Simulation summary

tetragonal Al2 Ga1 N3 (#119), [100] axis strained uniaxially by +2.4%
functional: HSE06+BSE
RI at 589 nm (incl. excitons): 2.294
lab value: Al2 Ga1 N3 (alloy, P63mc): refractive index = 2.211 (film, along c, prism coupling at 632.8 nm)

tetragonal Hf2 Ni3 Ru3 Zr4 (#139)
functional: HSEsol
calculated bandgap energy: 0.00 eV